DFT results

| Compound | Space group | System | measured | Method | Remark | Result |
|---|---|---|---|---|---|---|
| trigonal CuNiSn$_{2}$ | P-3m1 | - | - | vdW-DF | - | ΔE$_{f}$ 0.02 eV/atom |
| Cu2ZnGeTe4 | I-42m | +3% uniaxial strain along [001] | - | PBEsol | - | volume 26.8 Å^3/atom |
| SnGe | F-43m | - | - | PBE | without LO-TO splitting | highest Γ-point phonon frequency 218 cm-1 |
| orthorhombic Al$_{2}$AsGaSb$_{2}$ | Imm2 | - | - | PBEsol | - | ΔE$_{f}$ -0.18 eV/atom |
| tetragonal SRO (SrRuO$_{3}$) | I4/mcm | +2% biaxial strain in the (001) plane | unstrained SrRuO3 (Pnma): volume 12.08 Å³/atom (diffraction) | MACE-MPA-0 (machine-learned potential) | - | volume 12.8 Å^3/atom |
| cubic CdF$_{3}$Li | Pm-3m | - | - | PBE | - | volume 10.5 Å^3/atom |
| hexagonal AuGeLu | P6$_{3}$mc | +0.75% uniaxial strain along [11-20] | - | revPBE | - | calculated E$_{gap}$ 0.00 eV |
| GeSe | - | sheet, -0.8% biaxial strain in its plane | - | PBEsol | - | E$_{vac}$ − E$_{VBM}$ 4.17 eV |
| PbS | Fm-3m | on the lattice of PbSe | unstrained PbS (cubic, Fm-3m): bulk modulus 62 GPa (293 K, polycrystal average from single-crystal data) | PBE | - | bulk modulus 33 GPa |
| trigonal MgO$_{2}$Zn | P3m1 | +0.8% biaxial strain in the (0001) plane | - | rigid-ion Morse (force field) | - | lowest ω$_{opt}$(Γ) (< 0 if imaginary) 142.6 cm-1 |
| trigonal Pt$_{2}$S$_{3}$Se | P3m1 | on the lattice of Zr2S3Se | - | rVV10 | without LO-TO splitting | highest Γ-point phonon frequency 305 cm-1 |
| LiNiGaF6 | P-31c | - | - | r2SCAN | - | total magnetic moment per atom 0.22 μB per atom |